DFT results

In the lab, CuLuS2 (Pnma) shows a volume of 20.06 Å³/atom (diffraction). CuLuS$_2$ (P3m1) was studied in DFT-r2SCAN, where its atomic volume equals 19.4 Å^3/atom.
Within GW (G0W0@r2SCAN), gallium niobate (I4$_1$md) is found to have a calculated energy gap of 3.67 eV.
Pd$_2$RhH$_5$ (I-4m2) was studied in r2SCAN, from the elastic constants, where its polycrystalline P-wave velocity V$_P$ equals 4.93 km/s, its transverse elastic wave velocity v$_t$ of the polycrystalline material equals 1.93 km/s and its Debye temperature θ$_D$ calculated from elastic constants equals 330 K.
Ti$_2$Ge$_3$O$_{10}$ (P1) was studied in DFT-r2SCAN, where its E$_{form}$ equals -2.39 eV atom⁻¹.
CrRb$_2$F$_6$ (Fm-3m) was studied in r2SCAN+U (remark: the magnetic order is undecided), where its magnetization M equals 0.22 μB/atom.
lutetium oxybromide (P4/nmm) was studied in optB86b-vdW, where its calculated energy gap equals 4.11 eV.
TaSbO$_3$ (C2/m) was studied in r2SCAN+D4, where its ρ$_{calc}$ equals 6.77 g/cm³ and its E$_{compound}$ − E$_{competing}$ phases equals 140 meV/atom.
BiAuYb (P6$_3$mc) was studied in DFT-r2SCAN, where its magnetization M equals 0.00 μB/atom.
Ni5CuGaGe (Pmm2) was studied in DFT-r2SCAN, where its incompressibility equals 202 GPa.
MoO$_2$H (Cmc2$_1$) was studied in r2SCAN+U, where its max. atomic moment equals 1.79 μ_B and its magnetization equals 0.00 T.
Within DFT-r2SCAN, Zn$_2$PdNiMn (P2/m) is found to have an E$_{form}$ of -0.34 eV atom⁻¹.
CuSr$_2$O$_2$Br (R-3m) was studied in r2SCANh, where its magnetization M equals 0.00 μB/atom.
Within DFT-PBE, CrCa$_3$N$_3$ (Cmcm) is found to have a magnetization M of 0.00 μB/atom.
BaRaTl$_2$O$_5$ (Cc) was studied in DFT-r2SCAN, where its ρ$_{calc}$ equals 8.37 g/cm³, its E$_{compound}$ − E$_{competing}$ phases equals 0 meV/atom and its E$_{coh}$ equals 4.16 eV atom⁻¹.
CsLaHgS3 (Cmcm) was studied in r2SCAN+rVV10, where its atomic volume equals 30.2 Å^3/atom.
Au$_5$MgSb (P4/mmm) was studied in the learned potential PET-MAD, at its own relaxed structure and not DFT's, where its V$_0$ (MLIP-relaxed structure) equals 19.79 Å^3/atom, its formation energy ΔE$_f$ with structures relaxed and evaluated by a machine-learned interatomic potential equals -0.176 eV atom⁻¹ and its energy relative to competing phases from a machine-learning potential at its own optimized geometries equals 65 meV/atom.